We ran LDA on C$_{2}$Ge$_{2}$Si$_{3}$Ta (P3m1, trigonal) and found that its volume is 14.3 Å3/atom. When Sc4InN5 (Immm) is calculated with PBEsol, the volume is 11.4 Å3/atom. We ran r2SCAN+D4 on rhombohedral perovskite AlBiO$_{3}$ (-0.75% biaxial strain parallel to (0001)) and found that its volume is 10.8 Å3/atom. When wurtzite OZn (P6$_{3}$mc, hexagonal) (+0.75% biaxial strain parallel to (0001)) is calculated with PW91, the volume is 12.3 Å3/atom. In experiments on unstrained OZn (P63mc), the volume is 11.90 Å³/atom (293 K, diffraction).